Calculated properties

Task: estimate the hybrid DFT (HSE06) result for a neutral Pb vacancy (V_Pb) (site 2 of 4) in Pb₇STe₆ in No. 2 (28-atom simulation cell).
Answer: calculated maximum gap around the Fermi energy 1.109 eV and calculated E_LUMO − E_HOMO 0.000 eV

Q: What does DD-RSH-CAM give for Ga on the Si site (Ga_Si) in thortveitite-type In₂Si₂O₇ (site fraction 1/8) (remark: doubtful)?
A: The calculated maximum gap around the Fermi energy is 3.764 eV.

Q: What does B3LYP give for rhombohedral TaBiBa₂O₆?
A: The calculated maximum gap around the Fermi energy is 3.996 eV and the calculated E_LUMO − E_HOMO is 3.996 eV.
Measurements on TaBiBa2O6 (R-3) find a band gap of 3.2 eV (film, 40 nm, optical absorption).

Q: What does DFT (r2SCAN) give for In5AlP3As3 in P1?
A: The calculated maximum gap around the Fermi energy is 0.932 eV and the calculated E_LUMO − E_HOMO is 0.932 eV.

Task: estimate the hybrid DFT (HSE06) result for As on the Te site (As_Te) (site 2 of 4) in ZnCd₅Se₂Te₄ in No. 156 (site fraction 1/16) (remark: doubtful: a missing or small moment may come from starting with too little spin, or none).
Answer: calculated maximum gap around the Fermi energy 1.033 eV, total magnetization of the cell 0.000 μB and largest atomic spin magnetic moment 0.000 μB

Q: What does DFT (r2SCAN) give for B on the Ge site (B_Ge) in kesterite ZnCu₂GeTe₄ (site fraction 1/4)?
A: The calculated maximum gap around the Fermi energy is 0.350 eV and the calculated E_LUMO − E_HOMO is 0.000 eV.

Task: estimate the hybrid DFT (HSE06) result for S on the As site (S_As) in Li₄SrAs₂ (lithium strontium arsenide) in No. 166 (site fraction 1/14).
Answer: calculated maximum gap around the Fermi energy 1.475 eV and calculated E_LUMO − E_HOMO 0.000 eV

Q: What does SOGGA11 give for RbC2O2 in P-1?
A: The calculated maximum gap around the Fermi energy is 2.704 eV and the calculated E_LUMO − E_HOMO is 2.704 eV.

Task: estimate the r²SCAN+D3(BJ)-ATM result for C on the B site (C_B) (site 2 of 2) in BS₂ in No. 14 (site fraction 1/8).
Answer: calculated maximum gap around the Fermi energy 1.014 eV and calculated E_LUMO − E_HOMO 1.014 eV

Task: estimate the HSE06+D3(BJ) result for B substituting for Sn in 1T-SnSe2 in P-3m1 (1 in 9).
Answer: calculated maximum gap around the Fermi energy 0.210 eV and calculated E_LUMO − E_HOMO 0.000 eV
In the lab, undoped SnSe2 (CdI2 type, P-3m1) shows a band gap of 1.03 eV (single crystal, 77 K, indirect, forbidden transitions, phonon energy ignored, optical absorption edge).

Q: What does r²SCAN+D3(BJ) give for Ga on the Si site (Ga_Si) in Cs₂SiH₆ in No. 225 (site fraction 1/8)?
A: The calculated maximum gap around the Fermi energy is 2.203 eV and the calculated E_LUMO − E_HOMO is 0.000 eV.

Q: What does DD-r²SCANH give for BaLa₂O₄ (barium lanthanum oxide) in No. 227?
A: The calculated maximum gap around the Fermi energy is 5.954 eV and the calculated E_LUMO − E_HOMO is 5.954 eV.

Task: estimate the RS-DDH result for Cs3Na3As2 in R-3m.
Answer: calculated maximum gap around the Fermi energy 1.014 eV and calculated E_LUMO − E_HOMO 1.014 eV

Task: estimate the DFT (r2SCAN) result for In on the Ga site (In_Ga) (site 1 of 4) in AlGa₂NP₂ in No. 8 (site fraction 1/12).
Answer: calculated maximum gap around the Fermi energy 0.388 eV and calculated E_LUMO − E_HOMO 0.388 eV

Task: estimate the HSE06+D3 result for As₂SSe₂ in No. 12.
Answer: calculated maximum gap around the Fermi energy 1.134 eV and calculated E_LUMO − E_HOMO 1.134 eV
In experiments on As2SSe2 (amorphous), the optical gap is 1.62 eV (298 K, glass; edge at 15% transmission, 0.178 cm thick (absorption about 8 cm-1), optical transmission).

Task: estimate the r²SCAN+D3(BJ) result for a neutral Sn vacancy (site 3 of 5) in Mg3Sn5O8 in Pm (32-atom cell).
Answer: calculated maximum gap around the Fermi energy 0.655 eV and calculated E_LUMO − E_HOMO 0.000 eV

Task: estimate the r²SCAN+rVV10 result for Mg₂PN₃ in No. 36.
Answer: calculated maximum gap around the Fermi energy 4.272 eV and calculated E_LUMO − E_HOMO 4.272 eV
Experimentally, it has an optical gap of 5.0 eV (at an unstated temperature, by diffuse reflectance spectroscopy).

Q: What does HISS give for Te on the I site (Te_I) (site 1 of 2) in BaSrTl₂I₆ (barium strontium thallium iodide) in No. 146 (8.33% Te-doped)?
A: The calculated maximum gap around the Fermi energy is 2.720 eV, the calculated E_LUMO − E_HOMO is 1.203 eV, the total magnetization of the cell is 1 μB and the largest atomic spin magnetic moment is 0.545 μB.

Task: estimate the DFT (r2SCAN) result for Rb₂KNbO₄ (rubidium potassium niobium oxide) in No. 121.
Answer: calculated maximum gap around the Fermi energy 3.727 eV and calculated E_LUMO − E_HOMO 3.727 eV

Q: What does B3LYP give for Ca2LaFeO6 in R-3 (remark: not the ground state)?
A: The calculated maximum gap around the Fermi energy is 2.811 eV, the calculated E_LUMO − E_HOMO is 2.811 eV and the largest atomic spin magnetic moment is 2.712 μB.

Task: estimate the GW (G₀W₀@r²SCAN) result for Cs₂N₃Br in No. 127.
Answer: calculated maximum gap around the Fermi energy 6.283 eV and calculated E_LUMO − E_HOMO 6.283 eV

Q: What does GW (G₀W₀@r²SCAN) give for a neutral Si-on-Ge antisite (site 8 of 8) in Ge2Si in Pmm2 (48-atom cell)?
A: The calculated maximum gap around the Fermi energy is 0.622 eV and the calculated E_LUMO − E_HOMO is 0.622 eV.

Q: What does HSEsol give for a neutral Po vacancy (V_Po) in La₂PoH₄ in No. 166 (49-atom simulation cell)?
A: The calculated maximum gap around the Fermi energy is 1.450 eV and the calculated E_LUMO − E_HOMO is 0.637 eV.

Task: estimate the DFT-PBEsol result for a neutral O vacancy (V_O) in Ba₃OS₂ in No. 164 (24-atom simulation cell) (remark: doubtful: the moment doesn't fit the electron count, so bands are partly filled on this k-mesh).
Answer: calculated maximum gap around the Fermi energy 1.317 eV and calculated E_LUMO − E_HOMO 0.000 eV

Task: estimate the HSE12 result for a neutral Ga-on-Bi antisite (Ga_Bi) in BiGaO₃ (bismuth gallium oxide) in No. 8 (30-atom simulation cell).
Answer: calculated maximum gap around the Fermi energy 4.246 eV and calculated E_LUMO − E_HOMO 4.246 eV

Q: What does DFT (r2SCAN) give for Cs₂RbGaF₆ (cesium rubidium gallium fluoride) in No. 225?
A: The calculated maximum gap around the Fermi energy is 7.204 eV and the calculated E_LUMO − E_HOMO is 7.204 eV.

Task: estimate the hybrid DFT (HSE06) result for Si substituting for Ga in GaAl2As2Sb in Imm2 (1 in 9).
Answer: calculated maximum gap around the Fermi energy 1.285 eV and calculated E_LUMO − E_HOMO 0.000 eV

Task: estimate the r²SCAN+rVV10 result for hexagonal GeSb₄Te₇ in No. 164.
Answer: calculated maximum gap around the Fermi energy 0.330 eV and calculated E_LUMO − E_HOMO 0.330 eV
As measured, GeSb4Te7 (amorphous) has an optical gap of 0.5 eV (film, optical transmission).

Task: estimate the DD-r²SCANH result for CrRbC₂O₆ in No. 148.
Answer: calculated maximum gap around the Fermi energy 6.464 eV, calculated E_LUMO − E_HOMO 6.464 eV and largest atomic spin magnetic moment 2.643 μB

Q: What does DFT-PBEsol give for a neutral In-on-Al antisite (In_Al) (5-fold site) in Sc₃InAl₂N₆ (scandium indium aluminum nitride) in No. 8 (36-atom simulation cell)?
A: The calculated maximum gap around the Fermi energy is 1.356 eV and the calculated E_LUMO − E_HOMO is 1.356 eV.

Q: What does hybrid DFT (HSE06) give for a neutral Pb vacancy (site 4 of 4) in Pb4Sn2Se3Te3 in P1 (24-atom cell)?
A: The calculated maximum gap around the Fermi energy is 0.368 eV and the calculated E_LUMO − E_HOMO is 0.104 eV.

Q: What does GW (G₀W₀@r²SCAN) give for Se on the O site (Se_O) in KTaO₃ (potassium tantalum oxide) in No. 221 (site fraction 1/24)?
A: The calculated maximum gap around the Fermi energy is 2.942 eV and the calculated E_LUMO − E_HOMO is 2.942 eV.
Experimentally, undoped KTaO3 (perovskite, Pm-3m) has a band gap of 3.5 eV.